Simulation summary

- tetragonal ordered CdTe₀.₅Se₀.₅ in P-4m2, neutral V_Se, simulation box of 32 atoms: DFT-r2SCAN calculated largest eigenvalue gap in the neighborhood of the Fermi level 1.362 eV, calculated ε(lowest unoccupied) − ε(highest occupied) 1.362 eV
- orthorhombic ordered Ge₀.₅Si₀.₅O₂ in C222₁, neutral Ge_Si, simulation box of 24 atoms: vdW-DF-C09 calculated largest eigenvalue gap in the neighborhood of the Fermi level 3.766 eV, calculated ε(lowest unoccupied) − ε(highest occupied) 3.766 eV
- rhombohedral ordered Sn₀.₂₅Si₀.₇₅ in R3m: SCAN calculated largest eigenvalue gap in the neighborhood of the Fermi level 0.390 eV, calculated ε(lowest unoccupied) − ε(highest occupied) 0.390 eV
- ordered AlSe₀.₅S₀.₅, neutral V_Se in a sheet, simulation box of 36 atoms: HSE03 calculated largest eigenvalue gap in the neighborhood of the Fermi level 1.860 eV, calculated ε(lowest unoccupied) − ε(highest occupied) 1.860 eV
- trigonal ordered AlAs₀.₅P₀.₅ in P3m1: DFT-PBE calculated largest eigenvalue gap in the neighborhood of the Fermi level 1.711 eV, calculated ε(lowest unoccupied) − ε(highest occupied) 1.711 eV
- trigonal selenium in P3₁21, neutral V_Se, simulation box of 27 atoms: DFT-HSE06 calculated largest eigenvalue gap in the neighborhood of the Fermi level 0.562 eV, calculated ε(lowest unoccupied) − ε(highest occupied) 0.000 eV, total spin moment ms of the cell 0.000 Bohr magnetons, highest spin moment of any atom 0.000 Bohr magnetons; vs experiment: undoped Se (grey (trigonal), P3121): band gap 1.8 eV
- rhombohedral ordered InTe₀.₅Se₀.₅ in R3m, Zn_In (next to 1 In and 3 Te), doped with 12.5% zinc, biaxially strained by -4.5% in the ordered crystal's own (0001) plane: PBE+D3(BJ) calculated largest eigenvalue gap in the neighborhood of the Fermi level 0.576 eV, calculated ε(lowest unoccupied) − ε(highest occupied) 0.000 eV
- trigonal Ga₄Al₂PAs₅ in P3m1, Ti_Ga (site 4 of 4), 1/12 substitution: DFT (LDA) calculated largest eigenvalue gap in the neighborhood of the Fermi level 0.493 eV, calculated ε(lowest unoccupied) − ε(highest occupied) 0.000 eV
- otavite (cadmium carbonate), B_C, 25% B-doped: DFT-PBEsol calculated largest eigenvalue gap in the neighborhood of the Fermi level 2.622 eV, calculated ε(lowest unoccupied) − ε(highest occupied) 0.000 eV
- wurtzite zinc(II) oxide in P6₃mc: PBE0 calculated largest eigenvalue gap in the neighborhood of the Fermi level 3.325 eV, calculated ε(lowest unoccupied) − ε(highest occupied) 3.325 eV; vs experiment: band gap 3.2 eV (wurtzite)
- cubic CuAlCr₄S₈ in F-43m, neutral V_S (next to 3 Cr and 1 Cu), simulation box of 28 atoms: DFT-HSE06 calculated largest eigenvalue gap in the neighborhood of the Fermi level 0.735 eV, calculated ε(lowest unoccupied) − ε(highest occupied) 0.361 eV, total spin moment ms of the cell 26 Bohr magnetons, highest spin moment of any atom 3.605 Bohr magnetons
- orthorhombic Sb₂SSeI₂ in Pmn2₁, neutral V_S, simulation box of 24 atoms: PBE+D3(BJ) calculated largest eigenvalue gap in the neighborhood of the Fermi level 1.323 eV, calculated ε(lowest unoccupied) − ε(highest occupied) 1.323 eV
- Ga5AlN6 in P3m1, Si substituting for Ga (site 2 of 5), 20% Si: DFT-PBEsol (remark: doubtful) calculated largest eigenvalue gap in the neighborhood of the Fermi level 1.631 eV
- trigonal ordered In₀.₇₅Ga₀.₂₅Te₀.₅Se₀.₅ in P3m1: PBE+D3 calculated largest eigenvalue gap in the neighborhood of the Fermi level 0.214 eV, calculated ε(lowest unoccupied) − ε(highest occupied) 0.214 eV
- 3C-silicon carbide, neutral Fᵢ, simulation box of 54 atoms: DFT (LDA) (remark: doubtful: the moment doesn't fit the electron count, so bands are partly filled on this k-mesh) calculated largest eigenvalue gap in the neighborhood of the Fermi level 1.436 eV, calculated ε(lowest unoccupied) − ε(highest occupied) 0.000 eV; vs experiment: undoped SiC (3C, F-43m): band gap 2.36 eV (298 K)
- tetragonal tin(IV) sulfide in I4₁/amd, Ti_Sn, 1/8 substitution: HSEsol calculated largest eigenvalue gap in the neighborhood of the Fermi level 1.431 eV, calculated ε(lowest unoccupied) − ε(highest occupied) 1.431 eV; vs experiment: undoped SnS2 (CdI2 type, P-3m1): band gap 2.21 eV (single crystal, 300 K, indirect, allowed transitions, optical absorption)
- Sc3In2N5 in C2/m: DFT (LDA) calculated largest eigenvalue gap in the neighborhood of the Fermi level 1.297 eV, calculated ε(lowest unoccupied) − ε(highest occupied) 1.297 eV
- tetragonal ordered AlAs₀.₅Sb₀.₅ in P-4m2, Si_As, 1/8 substitution: DFT-PBEsol calculated largest eigenvalue gap in the neighborhood of the Fermi level 0.632 eV, calculated ε(lowest unoccupied) − ε(highest occupied) 0.000 eV
- wurtzite gallium(III) arsenide in P6₃mc, Sc_Ga, 1/24 substitution: r²SCAN+rVV10 calculated largest eigenvalue gap in the neighborhood of the Fermi level 1.078 eV, calculated ε(lowest unoccupied) − ε(highest occupied) 1.078 eV; vs experiment: undoped GaAs (phase not stated): band gap 1.4 eV (cesiated surface)
- orthorhombic germanium monoselenide in Pnma, neutral V_Se, (100)-oriented, in-plane biaxial strain of +2%, supercell size 32 atoms: HSE06@PBE calculated largest eigenvalue gap in the neighborhood of the Fermi level 0.928 eV, calculated ε(lowest unoccupied) − ε(highest occupied) 0.928 eV; vs experiment: undoped GeSe (Pnma): band gap 1.0 eV (single crystal, optical absorption)
- B20 ruthenium monosilicide: DFT-PBEsol calculated largest eigenvalue gap in the neighborhood of the Fermi level 0.217 eV, calculated ε(lowest unoccupied) − ε(highest occupied) 0.217 eV; vs experiment: band gap 0.31 eV (activated resistivity)
- triclinic InGa₂Al₃As₆ in P1, Cd_Ga (site 1 of 2), 1/4 substitution: DFT-PBEsol calculated largest eigenvalue gap in the neighborhood of the Fermi level 0.566 eV, calculated ε(lowest unoccupied) − ε(highest occupied) 0.000 eV
- monoclinic GeSi₂N₄ in Pm, O_N (site 2 of 8), 1/16 substitution: optB88-vdW calculated largest eigenvalue gap in the neighborhood of the Fermi level 2.357 eV, calculated ε(lowest unoccupied) − ε(highest occupied) 0.000 eV
- TiPtSi in F-43m, neutral Pt vacancy, 24-atom cell: DFT-PBE calculated largest eigenvalue gap in the neighborhood of the Fermi level 0.631 eV, calculated ε(lowest unoccupied) − ε(highest occupied) 0.631 eV
- monoclinic ordered Ga₀.₅Al₁.₅O₃ in Pm: WC calculated largest eigenvalue gap in the neighborhood of the Fermi level 3.294 eV, calculated ε(lowest unoccupied) − ε(highest occupied) 3.294 eV; vs experiment: Ga0.5Al1.5O3 (alloy, R-3c): band gap 7.88 eV (film, XPS energy-loss onset)
- β-quartz beryllium fluoride, B_Be, 1/9 substitution: rSCAN calculated largest eigenvalue gap in the neighborhood of the Fermi level 8.560 eV, calculated ε(lowest unoccupied) − ε(highest occupied) 0.000 eV
- orthorhombic ScAlTa₂O₈ in Imm2, P_O (site 1 of 4), 1/24 substitution: RPBE calculated largest eigenvalue gap in the neighborhood of the Fermi level 0.688 eV, calculated ε(lowest unoccupied) − ε(highest occupied) 0.663 eV
- orthorhombic lithium chromate(V) in Pmn2₁: DFT-PBEsol calculated largest eigenvalue gap in the neighborhood of the Fermi level 2.741 eV, calculated ε(lowest unoccupied) − ε(highest occupied) 0.000 eV
- trigonal ordered W₀.₅Mo₀.₅S₀.₅Se₁.₅ in P3m1: DFT-HSE06 calculated largest eigenvalue gap in the neighborhood of the Fermi level 1.272 eV, calculated ε(lowest unoccupied) − ε(highest occupied) 1.272 eV
- YSc5N6 in P2/m: DFT-HSE06 calculated largest eigenvalue gap in the neighborhood of the Fermi level 0.918 eV, calculated ε(lowest unoccupied) − ε(highest occupied) 0.918 eV
- Hf2Zr2SnS10 in P-3m1, neutral Zr-on-Hf antisite, 45-atom cell: HSE06@PBE (remark: doubtful) calculated largest eigenvalue gap in the neighborhood of the Fermi level 1.692 eV
- HfTiO4 in Pmc21: DFT-r2SCAN calculated largest eigenvalue gap in the neighborhood of the Fermi level 3.170 eV, calculated ε(lowest unoccupied) − ε(highest occupied) 3.170 eV; vs experiment: HfTiO4 (orthorhombic, Pbcn): optical gap 3.42 eV (film, as deposited, indirect allowed transition, XPS Hf:Ti 0.48:0.52, optical absorption)